{"formula": "iridium trifluoride", "sg": "R-3c", "case": "(10-10) face, t_film = 7.1 Å", "xc": "PBEsol", "IP [eV]": 6.29}
{"formula": "AlGeTe3", "case": "neutral missing Te atom in a sheet, 40 atoms/cell", "xc": "mBEEF", "IP [eV]": 5.74}
{"formula": "cadmium iodide", "sg": "P-3m1", "case": "two-dimensional (2D) nanosheet, 1-layer", "xc": "rVV10", "IP [eV]": 6.41}
{"formula": "Tl5BiSe4", "sg": "C2/m", "case": "(010) surface, 8.6 Å film", "xc": "r²SCAN", "IP [eV]": 4.78}
{"formula": "CaAg2Se2", "sg": "P-3m1", "case": "(11-20) face, t_film = 4.3 Å", "xc": "PBEsol", "IP [eV]": 4.87}
{"formula": "Mg2Zn3S4Se", "sg": "Cm", "case": "(010) face, t_film = 7.8 Å", "xc": "HISS+SOC", "IP [eV]": 7.17}
{"formula": "Ga8Te3Se5", "case": "As substituting for Se (site 1 of 5) in a sheet, 6.67% As", "xc": "HSE06", "remark": "doubtful", "IP [eV]": 6.00}
{"formula": "CdSnSeTe", "sg": "R3m", "case": "sheet, 1 layer", "xc": "r2SCAN+D3(BJ)", "remark": "doubtful", "IP [eV]": 4.77}
{"formula": "SnGeBi2Se5", "sg": "Cm", "case": "(010) face, t_film = 8.7 Å", "xc": "SCAN+rVV10", "IP [eV]": 4.90}
{"formula": "calcium stannate", "sg": "Cmcm", "case": "(110) face, t_film = 6.0 Å", "experiment": "CaSnO3 (Pnma): ionisation energy = 8.207 eV (film, 17 nm, in situ UPS)", "xc": "r²SCAN", "IP [eV]": 5.31}
{"formula": "Ca2ScSbO6", "sg": "P21/c", "case": "(010) surface, 8.5 Å film", "xc": "r²SCAN", "IP [eV]": 6.39}
{"formula": "SnGeO4", "sg": "I41md", "case": "(100) surface, 9.8 Å film", "xc": "PBEsol", "remark": "doubtful: the cell isn't fully relaxed", "IP [eV]": 7.12}
{"formula": "KICl2", "sg": "C2/c", "case": "(001) surface, 8.7 Å film", "xc": "r²SCAN", "IP [eV]": 6.73}
{"formula": "Pb4SnS5", "sg": "R-3m", "case": "(11-20) face, t_film = 6.2 Å", "xc": "r²SCAN", "IP [eV]": 4.28}
{"formula": "In3GaAs4", "sg": "P3m1", "case": "(11-20) face, t_film = 8.4 Å", "xc": "PBEsol", "IP [eV]": 5.14}
{"formula": "zinc diarsenide", "sg": "P2_1/c", "case": "(001) face, t_film = 7.8 Å", "xc": "HSE06", "IP [eV]": 5.03}